Within PBEsol+D3(BJ), magnesium indium oxide (Mg3In2O6) [R3m] is found to have a computed E_gap of 1.4 eV. Within DD-r2SCANH, cesium lithium gold fluoride (Cs2LiAuF6) [I4/mmm] (applied [110]–[001] shear of +2.25%) is found to have a computed E_gap of 6.2 eV. Within WC, cesium niobium sulfide (CsNbS2) [P-6m2] (remark: doubtful: the gap is so narrow that the bands may be crossed or inverted) is found to have a computed E_gap of 0.1 eV. GaAlSSe2 [Cc] was studied in HSE06, where its computed E_gap equals 3.2 eV. Within B1WC, chalcopyrite MgSiAs2 (at p = 1 GPa) is found to have a computed E_gap of 1.9 eV. Measurements on MgSiAs2 (I-42d) at ambient pressure find a band gap of 1.83 eV. intermetallic Zr2MoPt [Fm-3m] was studied in HSE06, where its computed E_gap equals 0.0 eV. Within HSE06, InGaN2 [R-3m] is found to have a computed E_gap of 1.7 eV. Measurements on In0.5Ga0.5N (alloy, wurtzite, P63mc) find a band gap of 1.75 eV (film, 295 K, optical absorption). CsScS2O8 [P-3m1] was studied in PBE0-1/3+SOC, where its computed E_gap equals 7.9 eV.